First-principles data

[DFT-HSE06] Pt2Ge3Se5 (R-3m), at 6 GPa: computed E_gap = 0.0 eV
[DFT-HSE06] TaRhCu4 (F-43m): formation energy = -0.1 eV atom⁻¹
[LAK] NbVO5 (Cc), +3% [010] uniaxial strain: direction-averaged hole mass mh (harmonic mean) = 2.290 m₀
[DFT-r2SCAN] GaAl4BAs6 (P3m1): formation energy = -0.4 eV atom⁻¹
[evGW0@r2SCAN] nitrosyl chloride (NOCl) (Pnma): computed direct band gap = 3.595 eV
[rev-vdW-DF2] ordered GaTe0.25S0.75 (Pm), +1.12% shear, axes [100] and [010]: direction-averaged hole mass mh (harmonic mean) = 0.341 m₀, E(ε) − E(0) = 0.308 meV per atom, shear stress = 0.367 GPa
[MACE-MPA-0 (machine-learned potential)] YNbN2 (P-6m2): formation energy = -1.3 eV atom⁻¹
[DFT (LDA)] BaCaSnBiO6 (F-43m): average volume per atom = 14 Å³ per atom
[DFT-HSE06] Y3GaO6 (R3) (remark: doubtful): direction-averaged hole mass mh (harmonic mean) = 2.798 m₀
[SG4] Mg2SnS4 (I-42m): θD from the mean sound velocity = 229.6 K
[vdW-DF-cx] Sr2MgH6 (P-3m1): effective mass of electrons = 0.40 m₀
[HISS] BaCu2Ge (P63/mmc): computed E_gap = 0.0 eV
[DFT-PBEsol] La4Zr3TiBi2Sb2 (C2): magnetic moment per atom = 0.1 Bohr magnetons per atom
[DFT-PBEsol] FeCo3Al2 (P4/mmm), +1% [001] uniaxial strain: lattice constant a = 2.815 Å, unit cell dimension c = 8.522 Å, volumetric mass density = 7.049 g/cm3, average distance from each atom to its closest neighbor = 2.431 Å, shortest Al–X distance (X in the first shell) = 2.452 Å, maximum first-shell Al–neighbour separation r_max = 2.474 Å
[DFT (LDA)] C18H12N6NiS4 (P-1), at 3 GPa: average volume per atom = 10 Å³ per atom; vs lab value: C18H12N6NiS4 (P-1) at ambient pressure: volume = 12.39 Å³/atom (15 K, diffraction)
[MACE-MPA-0 (machine-learned potential)] CrFeIr2 (Pmmm), +2% biaxial strain in the (001) plane: E(ε) − E(0) = 18.02 meV per atom, average of the two in-plane principal stresses (tension taken as positive) = 10.21 GPa
[optB88-vdW] TaGeW2Si2 (Amm2): electronic density of states near the Fermi level (within about 0.2 eV) = 0.543 states/eV per atom
[DFT-PBEsol] IrMn (P4/mmm), +2.4% shear strain between [110] and [001]: electronic density of states near the Fermi level (within about 0.4 eV) = 0.986 states/eV per atom, maximum site-projected spin moment = 2.017 Bohr magnetons, E(ε) − E(0) = 5.293 meV per atom, shear stress = 5.632 GPa
[DFT-HSE06] Mg2TiSiN4 (Pmn21), (001) in-plane biaxial strain of +1.5%, no out-of-plane cell relaxation: computed direct band gap = 4.296 eV, E(ε) − E(0) = 6.195 meV per atom, average of the two in-plane principal stresses (tension taken as positive) = 5.967 GPa
[DFT-HSE06] Al4SiC4 (P63mc), at 3 GPa: lattice constant a = 3.252 Å, unit cell dimension c = 21.55 Å, volumetric mass density = 3.096 g/cm3, average distance from each atom to its closest neighbor = 1.925 Å, shortest Al–X distance (X in the first shell) = 1.897 Å, maximum first-shell Al–neighbour separation r_max = 2.131 Å; vs lab value: Al4SiC4 (hexagonal, P63mc) at ambient pressure: density = 3.03 g/cm³; Al4SiC4 (8H, P63mc) at ambient pressure: a = 3.277, c = 21.676 Å (X-ray diffraction)
[DFT-PBEsol] UNi5Si3 (P4/mmm): volumetric mass density = 8.964 g/cm3, average distance from each atom to its closest neighbor = 2.384 Å, lattice constant a = 3.900 Å, unit cell dimension c = 7.498 Å, first-shell ⟨d⟩ at the Ni site = 2.421 Å
[DFT-r2SCAN] AlAsSSe3 (P1): average volume per atom = 27 Å³ per atom
[PET-OMat-S (machine-learned potential)] Mg2ZnS2Te (Cmc21): formation energy = -1.0 eV atom⁻¹
[r2SCAN+D3(BJ)-ATM] C5H3BrN2Te2 (P1), at 4 GPa (remark: doubtful): effective mass of electrons = 0.29 m₀